Computed values

AlSb(110) surface, 17.6 Å thick; PBEsol+D3(BJ); electron affinity: 4.23 eV [measured: electron affinity 3.65 eV (single crystal, (110) face, photoelectric threshold minus gap)]
rhombohedral MgZn3O4 (R-3m, no. 166), N substitutional on O (next to 6 Zn), 1/16 substitution; PBE; substitution energy: 4.43 eV
rhombohedral Ga2ScAlO6 (R3, no. 146); MS2 (remark: doubtful: it includes the strain energy of another functional's geometry); energy of mixing from GaAlO3 and GaScO3 in the R32 structure: 2.685 meV/atom
monoclinic InGa2AlSb3As (Cm, no. 8); PBE; volume: 30.0 Å³ per atom
rhombohedral ScGaO3(11-20) surface (R3c, no. 161), 10.3 Å thick; LDA; ionization potential: 7.14 eV
Lu (P63/mmc), (10-10) surface, 12.2 Å film; PBE; work function: 3.46 eV [measured: Lu (P63/mmc): work function 3.3 eV (experimental value quoted from Michaelson's 1977 compilation)]
monoclinic Bi2Sb2Se3Te3 (Cm, no. 8), 2D slab, 1 ML; r²SCAN+rVV10 (remark: doubtful: it includes the strain energy of another functional's geometry); formation energy: -0.21 eV per atom
orthorhombic Ta3ZrNb2Sn2 (Pmm2, no. 25); PBEsol; mean distance from Zr to its 14 nearest neighbours: 3.095 Å
rhombohedral ScIn3O6 (R3, no. 146); r²SCAN; volume: 12.6 Å³ per atom
BiSc3Se2TeS3, sheet; PBE; calculated band gap: 0.98 eV
tetragonal Zn3Pb5O8 (P4mm, no. 99), Ga substitutional on Pb (site 1 of 5), 1/10 substitution; PBE0; calculated gap between filled and empty levels: 0.000 eV
orthorhombic W3MoSi8(010) surface (Cmmm, no. 65), 3.9 Å thick; vdW-DF-cx; work function: 4.50 eV
trigonal Al5InSb6(10-10) surface (P31m, no. 157), 19.6 Å thick; HSE06; electron affinity: 3.72 eV
trigonal Ge3Sn(10-10) surface (P-3m1, no. 164), 7.2 Å film with H-terminated surfaces; PBEsol; ionization potential: 4.42 eV
monoclinic Ru2PtNi (Cm, no. 8); MACE-MPA-0 (machine-learned potential); volume: 13.7 Å³ per atom
rhombohedral PdNi(11-20) surface (R-3m, no. 166), 8.1 Å thick; MACE-MPA-0 (machine-learned potential); surface energy: 1.70 J/m²
tetragonal CsNa3 (P4/mmm, no. 123); PBE+D3(BJ); volume: 50.4 Å³ per atom
trigonal HfNbCN (P3m1, no. 156), W substitutional on Nb, with 25% tungsten; PW91 (remark: doubtful); density of states within about 0.4 eV of the Fermi level: 0.266 states/eV per atom
monoclinic Sc2AlN3 (P2_1/m, no. 11); PBEsol; formation energy: -1.75 eV per atom
tetragonal GeSi5N8 (I-4, no. 82), neutral missing N atom (next to 3 Si), 28-atom simulation cell, with respect to the elemental phases; PBEsol; formation energy: 5.28 eV
rutile-type ZrO2(100) surface (P4_2/mnm, no. 136), 4.9 Å thick; PBEsol; ionization potential: 7.48 eV
TiMoGe2 (P-6m2), (010) surface, 9.1 Å film; revPBE; work function: 3.84 eV
NaBiF4 (R-3m), (11-20) surface, 8.2 Å film; PBEsol; calculated smallest direct gap: 4.303 eV
rhombohedral InGaSe3 (R32, no. 155), Zn substitutional on Ga, 1/6 substitution; PBEsol; substitution energy: 0.71 eV